Relaxed structures from a DFT study of N on S's site in Sb2S3 (Pnma)

They can include metastable forms and reference structures, such as a clean host or a free molecule. Learned potentials proposed many of the starting structures, and made any amorphous part.

A periodic cell (NS71Sb48, charge +5), relaxed in r2SCAN+rVV10 with forces of up to 0.13 eV/Å left:
120
Lattice="0 11.4668 -11.2231 0 -11.4668 -11.2231 -11.522 0 -11.2231" pbc="T T T"
S -11.112 1.62 -28.012
Sb -9.422 -1.311 -27.941
Sb -11.516 -4.563 -27.26
S -7.515 1.531 -26.947
S -7.717 -2.21 -26.355
S -9.599 6.235 -25.551
S -9.576 -5.203 -25.54
Sb -9.309 2.608 -25.443
S -9.628 0.443 -24.342
S -5.601 0.543 -24.244
Sb -9.608 -3.191 -23.989
Sb -5.776 -3.135 -23.936
S -7.694 3.357 -23.659
S -11.515 3.39 -23.547
S -11.517 7.198 -22.832
S -7.665 7.248 -22.781
S -11.516 -4.293 -22.75
S -7.687 -4.286 -22.706
Sb -11.505 -10.297 -22.534
Sb -11.505 1.114 -22.548
Sb -3.853 1.147 -22.549
Sb -7.631 1.133 -22.444
Sb -9.574 -6.85 -21.705
Sb -9.633 4.546 -21.707
Sb -5.748 4.64 -21.594
S -9.587 -1.431 -21.421
S -5.738 -1.442 -21.396
S -1.821 -1.383 -21.229
S -9.696 10.08 -21.231
S -9.572 2.228 -20.837
S -5.852 2.271 -20.832
Sb -11.521 8.502 -20.638
S -9.717 -9.017 -20.467
S -1.823 2.457 -20.461
Sb -7.676 -2.564 -20.179
Sb -11.514 -2.513 -20.146
Sb -3.793 -2.542 -20.097
Sb -7.717 8.922 -20.102
S -3.786 -6.256 -19.978
S -7.558 -6.229 -19.912
S -7.733 5.214 -19.944
S -3.974 5.236 -19.913
Sb -0.048 3.441 -18.764
S -7.707 -0.506 -18.655
S -11.51 -0.506 -18.614
S -3.884 -0.513 -18.571
S -7.635 10.958 -18.562
Sb -7.628 -8.283 -18.382
Sb -11.515 3.125 -18.366
Sb -7.721 3.194 -18.38
Sb -3.899 3.192 -18.368
S -1.883 -3.428 -17.853
S -9.648 8.045 -17.864
S -9.593 -3.465 -17.845
S -5.783 -3.434 -17.826
S -5.729 8.044 -17.824
S -9.556 -7.218 -17.211
S -1.868 -7.15 -17.191
S -9.647 4.32 -17.174
S -1.981 4.267 -17.218
S -5.651 -7.164 -17.122
S -5.863 4.322 -17.104
Sb -5.833 -1.118 -16.969
Sb -5.664 10.358 -16.958
Sb -9.604 -1.192 -16.88
Sb -2.062 -1.303 -16.693
Sb -11.52 -4.591 -16.14
Sb -7.646 -4.561 -16.096
Sb -3.844 -4.576 -16.085
Sb -7.673 6.901 -16.077
Sb -3.865 6.913 -16.097
N -0.842 1.334 -16.003
S -3.713 -10.033 -15.841
S -11.516 1.447 -15.846
S -7.785 1.454 -15.813
S -4.032 1.486 -15.747
S -11.515 -2.341 -15.104
S -3.791 -2.224 -15.134
S -7.708 -2.322 -15.042
S -0.005 -2.291 -15.028
S -3.804 9.153 -15.046
Sb -5.575 -8.855 -14.606
Sb -1.866 -8.889 -14.579
Sb -9.644 2.578 -14.562
Sb -5.909 2.617 -14.537
Sb -2.114 2.44 -14.429
S -1.94 -5.201 -14.321
S -5.69 -5.134 -14.327
S -1.912 6.235 -14.334
S -5.831 6.34 -14.333
S -1.911 0.389 -13.088
S -1.853 -10.918 -13.02
Sb -9.508 -3.138 -12.998
S -9.659 0.549 -13.006
S -5.91 0.54 -13.008
Sb -2.007 8.326 -13
Sb -1.905 -3.191 -12.768
Sb -5.742 -3.139 -12.709
S -3.763 3.34 -12.474
S -3.734 -7.992 -12.141
S -0.005 -7.947 -12.128
S -7.781 3.466 -12.143
S -3.853 7.245 -11.569
S -3.831 -4.288 -11.485
Sb -3.825 1.139 -11.272
Sb -7.637 1.161 -11.276
Sb -1.891 4.519 -10.55
Sb -1.944 -6.849 -10.514
Sb -5.769 4.611 -10.395
S -5.785 -1.435 -10.162
S -1.921 -1.435 -10.19
S -1.933 2.233 -9.615
S -5.674 2.267 -9.594
Sb -3.836 -2.565 -8.955
S -0.002 5.116 -8.799
S 0.001 -5.956 -8.742
S -3.8 -0.507 -7.433
Sb -3.79 3.201 -7.207
S -1.914 -3.465 -6.625
Sb -1.889 -1.188 -5.665

A periodic cell (NS35Sb24, charge +5), relaxed in r2SCAN+rVV10 with forces of up to 0.38 eV/Å left:
60
Lattice="0 0 -11.2231 0 -11.4668 0 -11.522 0 0" pbc="T T T"
Sb -9.528 -6.931 -10.508
Sb -1.932 -6.937 -10.492
Sb -5.769 -6.856 -10.38
S -5.748 -1.478 -10.159
S -9.694 -1.394 -10.054
S -1.856 -1.438 -10.138
S -5.771 -9.235 -9.665
S -9.658 -9.173 -9.489
S -1.869 -9.175 -9.438
Sb -0.003 -2.921 -9.433
Sb -7.715 -2.591 -8.902
Sb -3.798 -2.614 -8.935
S -7.66 -6.304 -8.754
S -11.503 -6.142 -8.828
S -3.869 -6.293 -8.739
Sb -11.499 -8.135 -7.402
S -3.78 -0.554 -7.389
S -7.676 -0.539 -7.389
Sb -3.801 -8.344 -7.177
Sb -7.678 -8.399 -7.099
S -9.639 -3.477 -6.666
S -1.834 -3.529 -6.668
S -5.738 -3.424 -6.643
S -9.62 -7.254 -5.972
S -5.754 -7.199 -5.953
S -1.878 -7.209 -5.997
Sb -5.738 -1.092 -5.793
S -0.299 -10.247 -5.565
Sb -2.047 -1.399 -5.544
Sb -9.455 -1.334 -5.532
Sb -11.478 -4.629 -4.895
Sb -7.62 -4.577 -4.94
Sb -3.833 -4.629 -4.914
S -7.729 -9.979 -4.605
S -3.821 -10.016 -4.533
N -0.134 -9.686 -4.137
S -3.753 -2.275 -3.943
S -7.727 -2.234 -3.94
S -11.496 -2.384 -3.817
Sb -5.785 -8.892 -3.393
S -5.742 -5.064 -3.175
Sb -9.589 -8.877 -3.111
S -1.935 -5.274 -3.136
S -9.527 -5.241 -3.128
Sb -1.998 -9.001 -3.016
S -9.666 -11.031 -1.884
S -1.886 -11.115 -1.816
S -5.794 -10.986 -1.837
Sb -9.525 -3.188 -1.739
Sb -1.953 -3.23 -1.698
Sb -5.736 -3.136 -1.419
S -7.787 -8.112 -1.162
S -3.731 -8.132 -1.198
S -0.068 -8.112 -1.172
S -11.476 -4.316 -0.401
S -7.648 -4.279 -0.322
S -3.825 -4.305 -0.305
Sb -7.672 -10.375 -0.132
Sb -3.946 -10.388 -0.097
Sb -0.005 -10.37 -0.048

A periodic cell (NS71Sb48, charge +5), relaxed in r2SCAN+rVV10 with forces of up to 0.20 eV/Å left:
120
Lattice="0 11.4668 -11.2231 0 -11.4668 -11.2231 -11.522 0 -11.2231" pbc="T T T"
Sb -11.52 3.42 -29.876
Sb -9.416 -1.285 -27.933
Sb -11.517 -4.561 -27.264
S -7.555 1.512 -26.977
S -7.715 -2.212 -26.349
S -9.615 6.236 -25.551
S -9.576 -5.205 -25.541
Sb -9.474 2.624 -25.519
S -9.62 0.44 -24.384
S -5.624 0.536 -24.234
Sb -9.61 -3.2 -23.993
Sb -5.774 -3.148 -23.942
S -7.73 3.371 -23.666
S -7.685 7.244 -22.78
S -11.515 -4.3 -22.745
S -7.682 -4.287 -22.705
Sb -7.686 1.156 -22.488
Sb -3.888 1.151 -22.507
Sb -9.587 -6.852 -21.675
Sb -9.591 4.566 -21.662
Sb -5.707 4.597 -21.671
S -9.592 -1.423 -21.42
S -5.736 -1.438 -21.39
S -1.832 -1.373 -21.224
S -9.701 10.086 -21.234
S -9.629 2.229 -20.881
S -5.872 2.267 -20.824
S -9.704 -9.025 -20.448
S -1.824 2.453 -20.44
Sb -7.678 -2.559 -20.18
Sb -11.517 -2.509 -20.156
Sb -3.802 -2.541 -20.099
Sb -7.723 8.924 -20.104
S -3.777 -6.268 -19.959
S -7.764 5.196 -19.972
S -7.544 -6.25 -19.912
S -11.519 -5.992 -19.926
S -3.977 5.23 -19.916
S -11.512 -0.508 -18.61
S -7.712 -0.505 -18.648
S -3.875 -0.52 -18.553
S -7.641 10.959 -18.569
Sb -7.741 3.169 -18.375
Sb -3.874 3.185 -18.377
Sb -7.65 -8.306 -18.35
S -9.658 8.066 -17.856
S -9.596 -3.463 -17.839
S -5.79 -3.427 -17.814
S -1.885 -3.426 -17.84
S -5.739 8.048 -17.832
S -9.555 -7.208 -17.168
S -1.879 -7.161 -17.164
S -9.658 4.31 -17.16
S -1.985 4.297 -17.178
S -5.653 -7.159 -17.13
S -5.887 4.316 -17.145
Sb -5.835 -1.105 -16.963
Sb -5.676 10.361 -16.955
Sb -9.617 -1.187 -16.873
S -0.182 1.321 -16.887
Sb -2.09 -1.328 -16.659
Sb -7.662 -4.555 -16.096
Sb -3.856 -4.598 -16.06
Sb -7.676 6.906 -16.083
Sb -3.864 6.922 -16.111
S -3.735 -10.026 -15.822
S -7.791 1.451 -15.826
S -3.954 1.494 -15.751
N -0.104 1.916 -15.486
S -3.82 -2.25 -15.106
S -3.815 9.162 -15.056
S -7.711 -2.32 -15.032
S -0.007 -2.301 -15.016
Sb -5.649 -8.876 -14.58
Sb -1.888 -8.892 -14.553
Sb -9.637 2.588 -14.559
Sb -5.864 2.592 -14.579
S -5.703 -5.154 -14.316
S -1.94 -5.22 -14.315
Sb -2.03 2.542 -14.286
S -1.925 6.242 -14.339
S -5.834 6.335 -14.341
S -1.914 0.388 -13.143
S -1.871 -10.909 -12.989
Sb -9.519 -3.134 -13
S -5.914 0.534 -13.023
S -9.664 0.56 -12.998
Sb -2.009 8.328 -12.985
Sb -1.907 -3.209 -12.771
Sb -5.755 -3.152 -12.713
S -0.048 3.327 -12.505
S -3.78 3.355 -12.48
S -3.752 -7.991 -12.121
S -0.004 -7.939 -12.109
S -7.771 3.478 -12.137
S -3.853 7.239 -11.561
S -0.014 7.205 -11.605
S -3.839 -4.291 -11.48
Sb -0.001 1.072 -11.402
Sb -0.002 -10.276 -11.283
Sb -7.656 1.156 -11.302
Sb -3.859 1.15 -11.261
Sb -1.93 -6.841 -10.451
Sb -5.805 4.603 -10.423
Sb -1.922 4.554 -10.436
S -5.788 -1.436 -10.166
S -1.922 -1.43 -10.195
S -1.92 2.222 -9.641
S -5.659 2.262 -9.608
Sb -0.006 8.515 -9.416
Sb -3.841 -2.562 -8.959
S -0.005 5.121 -8.755
S -3.806 -0.505 -7.43
Sb -3.795 3.17 -7.16
Sb -0.006 3.108 -7.109
S -1.922 -3.462 -6.623
Sb -1.904 -1.185 -5.657
Sb 0.001 -4.588 -4.917
S -0.001 1.457 -4.6
S -0.002 -2.337 -3.879

A periodic cell (NS35Sb24, charge +5), relaxed in r2SCAN+rVV10 with forces of up to 0.17 eV/Å left:
60
Lattice="0 0 -11.2231 0 -11.4668 0 -11.522 0 0" pbc="T T T"
Sb 0 -10.233 -10.721
Sb -9.502 -6.954 -10.405
Sb -5.697 -6.88 -10.384
Sb -1.796 -6.908 -10.413
S -9.7 -1.458 -10.251
S -2.007 -1.482 -10.276
S -5.885 -1.391 -10.233
S -5.647 -9.414 -9.69
S -9.633 -9.279 -9.327
S -1.894 -9.196 -9.293
Sb -7.779 -2.525 -8.957
Sb -3.933 -2.482 -8.924
Sb -0.074 -2.543 -8.936
S -7.614 -6.523 -8.654
S -3.884 -6.43 -8.636
S -11.466 -6.332 -8.604
S -7.792 -0.546 -7.352
S -3.91 -0.496 -7.368
S -0.095 -0.512 -7.428
Sb -11.471 -8.423 -7.292
Sb -3.903 -8.412 -7.014
Sb -7.6 -8.522 -6.889
S -9.703 -3.46 -6.65
S -1.997 -3.443 -6.673
S -5.84 -3.408 -6.61
S -1.929 -7.17 -5.953
S -9.546 -7.29 -5.85
S -5.754 -7.215 -5.791
Sb -9.689 -1.209 -5.664
Sb -2.027 -1.205 -5.652
Sb -5.849 -1.169 -5.579
Sb -0.051 -4.561 -4.977
Sb -7.734 -4.538 -4.881
Sb -3.968 -4.503 -4.939
S -7.737 -9.88 -4.396
S -3.634 -9.772 -4.264
N -0.055 -9.387 -4.04
S -0.108 -2.403 -3.876
S -7.793 -2.273 -3.878
S -3.916 -2.279 -3.878
Sb -1.906 -8.085 -3.562
S -0.045 -10.803 -3.368
Sb -9.561 -8.418 -3.356
Sb -5.722 -8.704 -3.171
S -9.669 -5.27 -3.16
S -2.042 -5.284 -3.157
S -5.841 -5.22 -3.152
S -9.986 -10.995 -2.147
S -5.723 -10.917 -1.806
Sb -5.852 -3.268 -1.565
Sb -9.693 -3.31 -1.54
Sb -2.009 -3.334 -1.44
S -7.749 -8.097 -0.995
S -3.744 -7.966 -1.038
S -0.045 -8.133 -0.808
S -0.073 -4.459 -0.252
S -7.746 -4.385 -0.277
S -3.962 -4.396 -0.247
Sb -3.871 -10.229 -0.115
Sb -7.473 -10.365 -0.041

A periodic cell (NS71Sb48, charge +5), relaxed in r2SCAN+rVV10:
120
Lattice="0 11.4668 -11.2231 0 -11.4668 -11.2231 -11.522 0 -11.2231" pbc="T T T"
Sb -11.433 2.897 -30.045
Sb -9.557 -1.201 -28.124
S -7.633 1.531 -26.856
S -7.704 -2.272 -26.296
Sb -9.466 3.063 -25.963
S -9.578 6.219 -25.556
S -9.596 -5.256 -25.516
S -9.933 0.431 -24.671
S -5.607 0.501 -24.207
Sb -9.618 -3.249 -23.978
Sb -5.785 -3.249 -23.978
S -7.679 3.363 -23.49
S -11.461 -8.024 -23.306
S -11.519 -4.342 -22.686
S -7.692 -4.346 -22.696
S -7.661 7.118 -22.699
Sb -11.464 -10.375 -22.494
Sb -3.707 1.057 -22.54
Sb -7.411 1.165 -22.426
Sb -11.5 1.352 -21.98
Sb -9.469 -6.914 -21.604
Sb -5.751 4.525 -21.638
Sb -9.566 4.573 -21.604
S -1.927 -1.512 -21.42
S -9.601 -1.422 -21.404
S -5.786 -1.428 -21.386
S -9.585 9.973 -21.412
S -5.793 2.15 -20.759
S -9.579 2.231 -20.626
S -9.571 -9.186 -20.517
S -1.842 2.284 -20.549
Sb -11.513 -2.526 -20.152
Sb -7.698 -2.526 -20.134
Sb -3.848 -2.531 -20.081
Sb -11.502 8.91 -20.103
Sb -7.654 8.928 -20.113
S -3.769 -6.335 -19.876
S -7.663 5.071 -19.884
S -3.923 5.092 -19.878
S -11.45 5.191 -19.866
S -7.513 -6.384 -19.841
S -11.471 -6.319 -19.81
S -11.514 -0.521 -18.584
S -7.69 -0.535 -18.554
S -3.832 -0.503 -18.574
S -0.003 -0.499 -18.628
S -7.685 10.957 -18.587
Sb -3.91 3.109 -18.369
Sb -7.503 -8.383 -18.254
Sb -11.478 3.141 -18.279
Sb -7.672 3.077 -18.203
S -1.918 -3.457 -17.859
S -9.609 8.02 -17.86
S -9.599 -3.455 -17.804
S -5.746 -3.426 -17.793
S -5.763 8.048 -17.817
S -2.012 4.279 -17.175
S -9.465 -7.324 -17.1
S -1.86 -7.168 -17.068
S -9.567 4.285 -17.068
S -5.649 -7.167 -17.019
S -5.777 4.23 -17.031
Sb -1.953 -1.216 -16.883
Sb -9.624 -1.181 -16.819
Sb -5.801 -1.178 -16.792
Sb -5.723 10.297 -16.814
Sb -11.504 -4.529 -16.155
Sb -7.648 -4.552 -16.056
Sb -3.869 6.941 -16.092
Sb -0.005 -4.609 -16.008
Sb -3.847 -4.547 -16.037
Sb -7.689 6.923 -16.041
S -11.474 1.459 -15.765
S -3.761 -9.998 -15.708
S -7.652 1.479 -15.709
S -3.643 1.537 -15.438
N -0.019 2.053 -15.295
S -0.002 -2.37 -15.052
S -7.667 -2.294 -15.054
S -3.822 -2.283 -15.055
S -3.848 9.185 -15.065
Sb -1.925 3.274 -14.902
S -0.01 0.651 -14.579
Sb -1.85 -8.867 -14.508
Sb -9.575 2.607 -14.519
Sb -5.658 -8.829 -14.43
Sb -5.723 2.671 -14.429
S -1.913 -5.259 -14.282
S -5.737 -5.232 -14.294
S -5.785 6.239 -14.315
S -1.946 6.237 -14.342
S -1.804 -10.971 -13.013
S -9.601 0.508 -13.019
S -5.808 0.536 -12.982
Sb -1.91 -3.254 -12.753
Sb -9.589 -3.269 -12.739
Sb -5.741 -3.241 -12.741
Sb -1.937 8.213 -12.693
S -3.766 3.467 -12.263
S -3.72 -8.073 -12.134
S -7.702 3.414 -12.116
S -0.011 3.394 -12.099
S -3.83 -4.344 -11.47
S -3.87 7.12 -11.475
S -0.003 7.09 -11.486
Sb -7.683 1.063 -11.332
Sb -3.95 1.247 -11.229
Sb -1.824 -6.941 -10.454
Sb -5.628 4.558 -10.402
Sb -1.789 4.617 -10.396
S -5.728 -1.424 -10.165
S -1.897 -1.409 -10.172
S -5.585 2.155 -9.566
S -1.884 2.298 -9.376
Sb -3.805 -2.512 -8.905
S -3.822 -0.516 -7.338
Sb -3.769 3.148 -7.017
S -1.911 -3.449 -6.586
Sb -1.909 -1.181 -5.591
S 0 -2.332 -3.843

A periodic cell (NS35Sb24, charge +4, atomic moments summing to 0.7 μB), relaxed in r2SCAN+rVV10 with forces of up to 0.21 eV/Å left:
60
Lattice="0 0 -11.2231 0 -11.4668 0 -11.522 0 0" pbc="T T T"
Sb -7.55 -10.242 -11.201
Sb -0.075 -10.27 -11.124
Sb -1.967 -6.968 -10.51
Sb -9.611 -6.948 -10.452
Sb -5.763 -6.921 -10.368
S -9.61 -1.553 -10.234
S -1.933 -1.519 -10.24
S -5.751 -1.49 -10.087
S -5.85 -9.294 -9.54
S -1.914 -9.239 -9.466
S -9.609 -9.214 -9.44
Sb -0.007 -2.645 -8.964
Sb -7.658 -2.679 -8.927
Sb -3.84 -2.658 -8.928
S -3.899 -6.409 -8.7
S -7.692 -6.317 -8.662
S -0.009 -6.34 -8.69
S -11.513 -0.532 -7.506
Sb -0.036 -8.436 -7.372
S -7.737 -0.59 -7.448
S -3.725 -0.604 -7.389
Sb -7.641 -8.367 -7.148
Sb -3.87 -8.431 -7.007
S -9.684 -3.526 -6.598
S -5.745 -3.459 -6.643
S -1.796 -3.502 -6.527
S -9.655 -7.331 -5.896
S -1.883 -7.337 -5.909
S -5.748 -7.228 -5.864
Sb -9.532 -1.183 -5.857
Sb -1.918 -1.157 -5.793
Sb -5.738 -1.283 -5.491
Sb -11.516 -5.038 -5.05
Sb -7.693 -4.589 -4.869
Sb -3.799 -4.6 -4.854
S -7.792 -10.004 -4.551
S -3.823 -10.019 -4.541
N -11.507 -9.794 -4.085
S -7.655 -2.301 -3.906
S -3.865 -2.304 -3.893
S -11.208 -11.282 -3.521
Sb -9.638 -8.661 -3.453
Sb -5.804 -8.94 -3.301
Sb -1.882 -8.891 -3.242
S -9.73 -5.067 -3.229
S -1.785 -5.103 -3.203
S -5.763 -5.248 -3.112
S -9.806 -11.062 -2.013
S -5.751 -11 -1.78
S -1.96 -10.952 -1.751
Sb -5.761 -3.194 -1.721
Sb -9.674 -3.088 -1.373
Sb -1.833 -3.116 -1.437
S -7.757 -8.094 -1.108
S -3.845 -8.058 -1.015
S -0.025 -8.04 -0.963
S -7.747 -4.29 -0.376
S -3.751 -4.291 -0.409
S -11.512 -4.385 -0.227
Sb -3.85 -10.362 -0.099

A periodic cell (NS35Sb24, charge +5), relaxed in HSE06 with forces of up to 0.25 eV/Å left:
60
Lattice="0 0 -11.2231 0 -11.4668 0 -11.522 0 0" pbc="T T T"
Sb -1.903 -6.956 -10.499
Sb -9.497 -6.946 -10.513
Sb -5.745 -6.842 -10.386
S -5.738 -1.472 -10.144
S -9.683 -1.404 -10.051
S -1.853 -1.448 -10.124
S -5.769 -9.217 -9.724
S -9.656 -9.163 -9.522
S -1.865 -9.153 -9.443
Sb -11.521 -2.917 -9.437
S -11.5 -6.182 -8.875
Sb -7.71 -2.556 -8.888
Sb -3.797 -2.578 -8.923
S -7.641 -6.339 -8.793
S -3.876 -6.298 -8.777
Sb -11.521 -8.126 -7.413
S -7.67 -0.552 -7.358
S -3.781 -0.582 -7.356
Sb -3.806 -8.303 -7.202
Sb -7.679 -8.381 -7.081
S -1.841 -3.522 -6.64
S -9.626 -3.449 -6.635
S -5.74 -3.421 -6.604
S -1.902 -7.164 -6.06
S -9.615 -7.22 -6.034
S -5.755 -7.193 -5.962
Sb -5.736 -1.1 -5.788
S -0.46 -10.231 -5.585
Sb -2.044 -1.427 -5.507
Sb -9.447 -1.334 -5.499
Sb -11.474 -4.631 -4.883
Sb -7.606 -4.562 -4.931
Sb -3.832 -4.617 -4.9
S -7.69 -9.94 -4.589
S -3.813 -9.999 -4.546
N -0.224 -9.686 -4.201
S -7.74 -2.258 -3.929
S -3.739 -2.295 -3.929
S -11.506 -2.403 -3.837
Sb -5.745 -8.898 -3.413
S -5.739 -5.031 -3.173
S -1.926 -5.266 -3.145
S -9.538 -5.235 -3.132
Sb -2.041 -9.065 -2.951
Sb -9.493 -8.854 -3.043
S -9.657 -11.008 -1.858
S -1.878 -11.156 -1.782
S -5.796 -10.963 -1.831
Sb -1.954 -3.252 -1.71
Sb -9.516 -3.224 -1.729
Sb -5.73 -3.137 -1.43
S -3.718 -8.181 -1.213
S -0.09 -8.153 -1.17
S -7.786 -8.147 -1.184
S -11.483 -4.3 -0.379
S -7.638 -4.261 -0.328
S -3.832 -4.285 -0.314
Sb -7.669 -10.391 -0.135
Sb -3.988 -10.401 -0.086
Sb -11.518 -10.37 -0.044

A periodic cell (NS35Sb24, charge +4, net moment 1 μB), relaxed in HSE06 with forces of up to 0.43 eV/Å left:
60
Lattice="0 0 -11.2231 0 -11.4668 0 -11.522 0 0" pbc="T T T"
Sb -9.559 -6.976 -10.539
Sb -1.939 -6.983 -10.53
Sb -5.761 -6.894 -10.416
S -5.763 -1.512 -10.133
S -1.869 -1.459 -10.117
S -9.689 -1.43 -10.049
S -5.78 -9.257 -9.696
S -9.649 -9.139 -9.42
S -1.856 -9.144 -9.406
Sb -0.013 -2.929 -9.431
S -11.509 -6.159 -8.857
Sb -7.726 -2.593 -8.888
Sb -3.808 -2.608 -8.918
S -7.621 -6.318 -8.783
S -3.9 -6.323 -8.792
Sb -11.507 -8.118 -7.445
S -7.691 -0.583 -7.361
S -3.809 -0.598 -7.37
Sb -7.679 -8.304 -7.182
Sb -3.805 -8.298 -7.183
S -9.636 -3.465 -6.604
S -1.85 -3.5 -6.614
S -5.751 -3.443 -6.598
S -9.607 -7.233 -6.014
S -1.895 -7.189 -6.034
S -5.744 -7.205 -5.921
Sb -5.753 -1.12 -5.803
S -0.202 -10.259 -5.717
Sb -9.44 -1.351 -5.46
Sb -2.071 -1.388 -5.494
Sb -11.484 -4.617 -4.886
Sb -7.605 -4.598 -4.901
Sb -3.836 -4.62 -4.89
S -7.713 -10.003 -4.561
S -3.842 -10 -4.532
N -0.059 -9.714 -4.312
S -7.723 -2.29 -3.91
S -3.761 -2.297 -3.918
S -11.508 -2.407 -3.813
Sb -5.78 -8.909 -3.414
Sb -9.547 -8.912 -3.158
S -5.736 -5.049 -3.151
Sb -2.02 -8.897 -3.11
S -9.546 -5.238 -3.12
S -1.938 -5.241 -3.125
S -9.694 -11.016 -1.877
S -1.854 -11.01 -1.86
S -5.782 -10.96 -1.798
Sb -9.519 -3.223 -1.721
Sb -1.967 -3.224 -1.707
Sb -5.742 -3.142 -1.408
S -7.811 -8.136 -1.153
S -3.737 -8.137 -1.121
S -0.008 -8.086 -1.051
S -11.497 -4.291 -0.382
S -7.646 -4.282 -0.316
S -3.835 -4.284 -0.305
Sb -7.655 -10.358 -0.12
Sb -3.943 -10.363 -0.099
Sb -0.015 -10.363 -0.122

A periodic cell (NS35Sb24, charge +2, net moment 1 μB), relaxed in HSE06 with forces of up to 0.24 eV/Å left:
60
Lattice="0 0 -11.2231 0 -11.4668 0 -11.522 0 0" pbc="T T T"
Sb -9.54 -6.961 -10.534
Sb -5.75 -6.974 -10.526
Sb -1.951 -6.965 -10.549
S -5.79 -1.528 -10.096
S -1.89 -1.47 -10.09
S -9.701 -1.446 -10.034
S -5.758 -9.236 -9.571
S -9.607 -9.173 -9.512
S -1.909 -9.18 -9.53
Sb -0.028 -2.955 -9.424
S -11.517 -6.153 -8.875
Sb -7.741 -2.611 -8.855
Sb -3.834 -2.617 -8.884
S -7.669 -6.313 -8.781
S -3.832 -6.317 -8.793
Sb -11.508 -8.166 -7.397
S -3.829 -0.591 -7.365
S -7.717 -0.583 -7.347
Sb -7.681 -8.286 -7.227
Sb -3.808 -8.28 -7.222
S -9.652 -3.398 -6.563
S -5.766 -3.435 -6.609
S -1.862 -3.41 -6.569
S -9.62 -7.249 -5.969
S -5.739 -7.215 -5.963
S -1.878 -7.245 -5.954
S -11.517 -10.364 -5.788
Sb -5.766 -1.121 -5.782
Sb -9.408 -1.264 -5.39
Sb -2.12 -1.271 -5.419
Sb -7.651 -4.609 -4.877
Sb -3.835 -4.617 -4.872
Sb -11.51 -4.542 -4.923
S -7.747 -10.087 -4.614
S -3.812 -10.088 -4.598
N -0.015 -9.753 -4.261
S -7.667 -2.316 -3.882
S -3.837 -2.319 -3.882
S -0.003 -2.369 -3.774
Sb -5.779 -9.045 -3.364
Sb -1.842 -8.976 -3.364
Sb -9.707 -8.982 -3.349
S -9.564 -5.202 -3.125
S -1.947 -5.198 -3.123
S -5.752 -5.091 -3.142
S -9.633 -10.988 -1.844
S -5.771 -11 -1.781
S -1.891 -10.981 -1.84
Sb -9.518 -3.185 -1.715
Sb -1.987 -3.164 -1.719
Sb -5.756 -3.175 -1.421
S -11.513 -8.076 -1.09
S -7.677 -8.075 -1.062
S -3.846 -8.078 -1.06
S -11.509 -4.246 -0.41
S -7.668 -4.294 -0.31
S -3.836 -4.277 -0.305
Sb -7.675 -10.305 -0.085
Sb -3.86 -10.303 -0.074
Sb -0.013 -10.325 -0.136

A periodic cell (NS35Sb24, charge +1), relaxed in HSE06 with forces of up to 0.31 eV/Å left:
60
Lattice="0 0 -11.2231 0 -11.4668 0 -11.522 0 0" pbc="T T T"
Sb -9.559 -6.958 -10.57
Sb -5.743 -6.984 -10.559
Sb -1.918 -6.961 -10.579
S -5.802 -1.501 -10.053
S -9.708 -1.427 -9.997
S -1.9 -1.448 -10.047
S -9.576 -9.181 -9.558
S -5.751 -9.231 -9.597
S -1.926 -9.179 -9.559
Sb -0.036 -2.946 -9.401
S -11.507 -6.151 -8.916
S -7.67 -6.311 -8.808
S -3.828 -6.307 -8.815
Sb -7.748 -2.565 -8.8
Sb -3.846 -2.569 -8.829
Sb -11.509 -8.223 -7.464
Sb -3.821 -8.264 -7.255
S -7.737 -0.556 -7.284
S -3.833 -0.566 -7.302
Sb -7.665 -8.27 -7.248
S -5.773 -3.418 -6.568
S -9.687 -3.287 -6.51
S -1.85 -3.311 -6.52
S -9.626 -7.291 -5.995
S -1.868 -7.287 -5.987
S -5.739 -7.197 -5.973
S -11.497 -10.636 -5.943
Sb -5.776 -1.122 -5.707
Sb -2.062 -1.172 -5.334
Sb -9.485 -1.14 -5.313
Sb -11.51 -4.495 -4.92
Sb -7.666 -4.574 -4.832
Sb -3.815 -4.585 -4.832
S -7.736 -10.08 -4.613
S -3.813 -10.073 -4.615
N -0.004 -9.937 -4.381
S -7.644 -2.339 -3.792
S -3.87 -2.341 -3.795
S -0.017 -2.33 -3.745
Sb -9.776 -9.074 -3.485
Sb -1.755 -9.081 -3.499
Sb -5.766 -9.017 -3.323
S -9.595 -5.183 -3.103
S -5.752 -5.161 -3.123
S -1.93 -5.183 -3.101
S -9.624 -11.008 -1.841
S -5.76 -11.006 -1.811
S -1.89 -11.01 -1.836
Sb -9.497 -3.165 -1.691
Sb -2.017 -3.151 -1.689
Sb -5.759 -3.212 -1.473
S -11.511 -8.07 -1.077
S -7.666 -8.084 -1.104
S -3.841 -8.09 -1.106
S -11.516 -4.223 -0.384
S -7.679 -4.288 -0.302
S -3.834 -4.273 -0.291
Sb 0 -10.335 -0.153
Sb -7.682 -10.308 -0.107
Sb -3.838 -10.308 -0.102
